First-principles data

formula; symmetry; system; functional; remark; volume [Å³/atom]; lab value
diamond-cubic Ge; Fd-3m; -; DFT (LDA); -; 22.8; volume = 22.63 Å³/atom (diffraction)
Sb2FeAlO6; No. 12; -; PET-OMat-S (machine-learned potential); -; 12.1; -
HfSi5N8; R-3m; -; revTPSS; -; 9.2; -
CaGa5; F-43m; -; DFT-PBE; -; 20.7; -
CsKNO8I; I-4m2; +1.2% uniaxial strain along [110]; PET-MAD-S 1.6 (machine-learned potential); -; 18.5; -
W3MoO12; No. 25; under biaxial strain of +0.8% in the (001) plane; DFT-PBEsol; -; 14.0; -
BeSnCTe; I212121; -; DFT-r2SCAN; -; 19.4; -
TiMo2PtS8; No. 156; under biaxial strain of +2% in the (0001) plane; GFN1-xTB (tight binding); doubtful: it relaxed to a cell whose proportions differ from the given one's by over 8%; 17.9; -